Ga$_{2}$Al$_{5}$N$_{7}$ (C2/m) by HSE06 => theoretical largest energy gap near the Fermi level 4.416 eV, theoretical highest occupied to lowest unoccupied eigenvalue gap 4.416 eV
Sn$_{2}$WMo$_{2}$S$_{10}$ (P1), Sn-site In (In$_{\mathrm{Sn}}$), 1 out of 4 by PET-OMat-S (machine-learned potential) (remark: doubtful: it includes the strain energy of another functional's geometry) => substitution energy -0.11 eV
La$_{3}$IrO$_{7}$ (Cmcm) by r²SCAN+rVV10 (remark: doubtful: it includes the strain energy of another functional's geometry) => ΔE$_{f}$ -2.91 eV/atom
Mg$_{2}$Cd$_{3}$Te$_{5}$ (I-4m2) by PBEsol+D3(BJ) => theoretical energy band gap 1.30 eV [measured: Cd0.6Mg0.4Te (alloy, F-43m): band gap = 2.35 eV (film, 5 K)]